Simulation summary

We ran PBE on Fe3Mo [Fm-3m] and found that its cell volume per atom is 12.5 Å3/atom.
When KBiO3 [R-3c] is calculated with PBE, the cell volume per atom is 15.4 Å3/atom.
When Ge3CSi6 [Cm, monoclinic] is calculated with SevenNet-0 (machine-learned potential), the cell volume per atom is 19.1 Å3/atom.
When Au2Ag5PdIn2 [Pm, monoclinic] is calculated with PBE, the cell volume per atom is 18.8 Å3/atom.
When Bi4SSeTe4 [C2/m, monoclinic] is calculated with PBE+D3(BJ), the cell volume per atom is 31.2 Å3/atom.
When SnGeTe2 [Pm, monoclinic] is calculated with PET-OMat-S (machine-learned potential), the cell volume per atom is 31.3 Å3/atom.
We ran r2SCAN+rVV10 on Y2NiPtSb2 [P-4m2, tetragonal] and found that its cell volume per atom is 22.3 Å3/atom.
When titania [P3_121, trigonal] is calculated with PET-OMAD-S (machine-learned potential), the cell volume per atom is 19.6 Å3/atom. When TiO2 (P42/mnm) is measured, the volume is 10.38 Å³/atom (diffraction).